First-principles data

Calculations on rhombohedral Al4C3 (space group R-3m) with PET-OMAD-S (machine-learned potential) yield a ΔH_f of -0.10 eV per atom. As measured, it has a formation enthalpy of -215.8 kJ/mol, or -0.3195 eV/atom (298 K).

Calculations on Al2BAs3 (space group P3m1) (+2.4% shear strain between [1-100] and [0001]) with GW (G0W0 from PBE) yield a calculated band-gap energy of 1.03 eV.

With AM05, we obtain for zinc-blende ZnS (space group F-43m) a cell volume per atom of 19.4 Å³/atom. As measured, it has a volume of 19.78 Å³/atom (diffraction).

Calculations on TiNiGe half-Heusler (at 6 GPa) with AM05 yield a calculated band-gap energy of 0.72 eV.

With GGA-PBEsol, we obtain for AlBP2 (space group P-4m2) a wavenumber of the lowest-lying optical phonon at the Brillouin zone centre (negative if imaginary) of 179.7 cm-1.

Calculations on KYO2 (space group R-3m) with DFT-LDA yield an electron effective mass of 0.65 mₑ.

With WC, we obtain for ScIn3N4 (space group Pm-3m) (remark: doubtful: it includes the strain energy of another functional's geometry) an excess enthalpy over a mechanical mixture of Fm-3m ScN and Fm-3m InN of 61.77 meV atom⁻¹.

With DFT-LDA, we obtain for Ba2Mg4BiAs3 (space group Cm) a ΔH_f of -0.88 eV per atom.